Calculated properties

| formula | symmetry | system | functional | remark | result | lab value |
|---|---|---|---|---|---|---|
| InGa3Al4N8 | P3m1 | at 6 GPa | HSE | - | lattice constant a 3.150 Å; lattice constant c 20.53 Å; density 5.119 g/cm³; mean distance to the nearest neighbour 1.898 Å; shortest distance from N to its first shell of neighbours 1.850 Å; longest distance from N to its first shell of neighbours 2.039 Å | - |
| potassium cyanamide (K2CN2) | I4/mmm | - | r²SCAN | - | lattice constant a 5.173 Å; lattice constant c 9.089 Å; density 1.614 g/cm³; mean distance to the nearest neighbour 1.858 Å | - |
| Hf1 Se4 W1 | P2/m | - | r²SCAN+rVV10 | - | lattice constant a 6.128 Å; lattice constant b 3.529 Å; lattice constant c 6.230 Å; density 8.360 g/cm³; mean distance to the nearest neighbour 2.580 Å; β of the conventional cell 90.12 ° | - |
| Sc3Sb2Te | P63/mmc | +2% uniaxial strain along [1-100] | r²SCAN | - | lattice constant a 4.232 Å; lattice constant c 20.25 Å; density 5.416 g/cm³; mean distance to the nearest neighbour 2.919 Å; shortest distance from Te to its first shell of neighbours 3.031 Å; longest distance from Te to its first shell of neighbours 3.056 Å | - |
| C6NH6Br3 | P21/m | - | r²SCAN+D3(BJ) | - | lattice constant a 8.282 Å; lattice constant b 6.497 Å; lattice constant c 8.496 Å; density 2.512 g/cm³; mean distance to the nearest neighbour 1.299 Å; β of the conventional cell 106.3 ° | - |
| Al4 Ni1 | I4/m | +1.2% biaxial strain in the (001) plane | r²SCAN | - | lattice constant a 6.173 Å; lattice constant c 3.788 Å; density 3.833 g/cm³; mean distance to the nearest neighbour 2.677 Å; shortest distance from Al to its first shell of neighbours 2.671 Å; longest distance from Al to its first shell of neighbours 2.845 Å | - |
| As2 K2 Sn1 | Ibam | +0.8% uniaxial strain along [010] | HSE | - | lattice constant a 7.272 Å; lattice constant b 13.58 Å; lattice constant c 6.949 Å; density 3.355 g/cm³; mean distance to the nearest neighbour 2.938 Å; shortest distance from K to its first shell of neighbours 3.401 Å | - |
| manganese(II) perrhenate (MnRe2O8) | P-3m1 | - | r²SCAN+rVV10 | not the ground state | lattice constant a 5.822 Å; density 5.311 g/cm³; mean distance to the nearest neighbour 1.758 Å; shortest distance from Mn to its first shell of neighbours 2.096 Å; longest distance from Mn to its first shell of neighbours 2.096 Å | a = 5.869, c = 6.076 Å (trigonal); MnRe2O8 (phase not stated): density = 5.12 g/cm³ |
| Ta2Se | P4/nmm | - | r²SCAN+D3(BJ) | - | lattice constant a 3.364 Å; lattice constant c 9.903 Å; density 13.06 g/cm³; mean distance to the nearest neighbour 2.717 Å; shortest distance from Se to its first shell of neighbours 2.664 Å; longest distance from Se to its first shell of neighbours 2.830 Å | a = 3.375, c = 9.832 Å |
| C4H10Cl2N6O4Zn | P21/c | at 4 GPa | r²SCAN | - | lattice constant a 7.906 Å; lattice constant b 7.109 Å; lattice constant c 11.11 Å; density 2.329 g/cm³; mean distance to the nearest neighbour 1.205 Å; shortest distance from H to its first shell of neighbours 1.011 Å | C4H10Cl2N6O4Zn (P21/c): a = 8.02, b = 7.26, c = 11.54 Å (X-ray diffraction, on the paper's own axes) |
| MgRh4Ga3 | R-3m | at 8 GPa | GGA-PBEsol | - | lattice constant a 4.199 Å; lattice constant c 20.54 Å; density 10.25 g/cm³; mean distance to the nearest neighbour 2.533 Å; mean distance from the Rh site to its first shell of neighbours 2.670 Å | - |
| Al6Si5 | R-3c | at 15 GPa | HSE | - | lattice constant a 10.71 Å; lattice constant c 11.07 Å; density 2.741 g/cm³; mean distance to the nearest neighbour 2.348 Å; shortest distance from Si to its first shell of neighbours 2.296 Å; longest distance from Si to its first shell of neighbours 2.491 Å | - |